Simulation summary

| Compound | Symmetry | Theory | Result | measured |
|---|---|---|---|---|
| Ba3V2O8 | R-3m | DFT-HSE06 | theoretical least direct gap 5.55 eV | optical gap = 3.57 eV (powder, diffuse reflectance edge) |
| Th2SiC | R-3m | DFT-r2SCAN | theoretical band gap 0.00 eV | - |
| Ac2GeTe7 | Cmm2 | r2SCAN+D4 | magnetic moment 0.00 μB per atom | - |
| RaTeI | Pnma | DFT-HSE06 | theoretical band gap 1.28 eV | - |
| HgZnVO4(OH) | Pnma | r2SCAN+rVV10 | density 6.39 g/cm³; energy above competing phases -18 meV/atom; cohesive energy 4.35 eV/atom | - |
| NbRh2B2 | P4/mbm | DFT-r2SCAN | spin polarisation of the current, negative for the minority spin 0.0 %; lowest plasma frequency of any direction 3.95 eV; highest plasma frequency of any direction 4.59 eV; resistivity times mean free path 10.9 10⁻¹⁶ Ω m²; resistivity times mean free path, along the best axis 9.5 10⁻¹⁶ Ω m²; resistivity times mean free path, along the worst axis 11.8 10⁻¹⁶ Ω m² | - |
| TcBe2 | Fd-3m | anisotropic Eliashberg theory in PBEsol | superconducting temperature by anisotropic Eliashberg theory 1.3 K | - |
| HgW2S4 | P-6m2 | DFT-HSE06 | theoretical band gap 1.69 eV | - |